{"formula": "SrCuTeF", "sg": "P4/nmm", "xc": "GW (G0W0@r2SCAN)", "calculated band gap E_g [eV]": 2.92}
{"formula": "Ba2Cr7O14", "sg": "R-3m, #166", "xc": "HSE06 hybrid DFT", "calculated band gap E_g [eV]": 0.57}
{"formula": "Cu2GeSe3", "sg": "Cc, #9", "xc": "GW (G0W0@HSE06)", "calculated band gap E_g [eV]": 0.50, "measured": "band gap = 0.81 eV (300 K, optical absorption edge)"}
{"formula": "Ca5P3", "sg": "Pnma, #62", "xc": "HSE06 hybrid DFT", "calculated band gap E_g [eV]": 1.03}
{"formula": "Cu2WO4", "sg": "P-1", "xc": "GW (G0W0@r2SCAN)", "calculated band gap E_g [eV]": 2.19, "measured": "Cu2WO4 (P1): band gap = 1.97 eV (powder, diffuse reflectance)"}
{"formula": "Rb2PaSnTe4", "sg": "P2/m, #10", "xc": "r2SCAN+rVV10", "calculated band gap E_g [eV]": 0.75}
{"formula": "CuAlTeS", "sg": "Cc", "xc": "GW (G0W0@r2SCAN)", "calculated band gap E_g [eV]": 2.66}
{"formula": "SrCu2O2", "sg": "I41/amd, #141", "case": "single point on the r2SCAN geometry", "xc": "G0W0@r2SCAN, plus r2SCAN's shift by spin-orbit coupling", "calculated band gap E_g [eV]": 3.22, "measured": "band gap = 3.3 eV (tetragonal, direct)"}